- CaLiP [#194]: rev-vdW-DF2 formation energy -1.08 eV atom⁻¹
- Ti₃Si₂ [#127]: BEEF-vdW formation energy -0.75 eV atom⁻¹
- Ag4SnIn [P4/mmm]: DFT-HSE06 incompressibility 74 GPa
- NaIn3P2Te2 [P-4m2], -3% biaxial strain in the (001) plane: DFT-r2SCAN calculated energy gap 0.66 eV
- In₃BP₃Sb [#38]: DFT-HSE06 formation energy -0.10 eV atom⁻¹
- Sn2S3Te [Pm]: HSEsol calculated energy gap 0.41 eV
- La₂NiP₂ [#139], +3% equibiaxial strain in (100): DFT-r2SCAN lowest Γ-point phonon frequency excluding acoustic modes (imaginary reported as negative) 62.26 cm⁻¹
- CaCu₂As₂ [#164]: DFT-HSE06 calculated energy gap 0.00 eV
- Ag₃CuPd₂Sn₂ [#38]: DFT-r2SCAN electron-phonon interaction constant lambda 0.469, electron MFP at 300 K 7.632 nm
- TiTa2Mn [P4/mmm]: DFT-PBEsol elastic stiffness c13 143.6 GPa, elastic stiffness c33 254.6 GPa, elastic stiffness c44 81.94 GPa, ν_H 0.323, polycrystalline longitudinal elastic wave velocity v_l 4.903 km s⁻¹, v_t (polycrystal) 2.506 km s⁻¹
- 1T-NbTe₂ [#164], under uniaxial strain of +2.25% in the [112̄0] direction, other dimensions fixed: HSE06+D3(BJ) (remark: without LO-TO splitting) highest-frequency Γ mode without LO–TO splitting 278 cm⁻¹ [measured: unstrained NbTe2 (monoclinic distorted 1T, C2/m): highest zone-centre phonon = 254.1 cm⁻¹ (Raman spectroscopy)]
- Sr4ZrPb3O12 [P-1], -1.6% biaxial strain in the (010) plane: DFT-PBEsol energy relative to the unstrained structure 5.127 meV per atom, average in-plane stress (σ_xx + σ_yy)/2 (tensile > 0) -3.635 GPa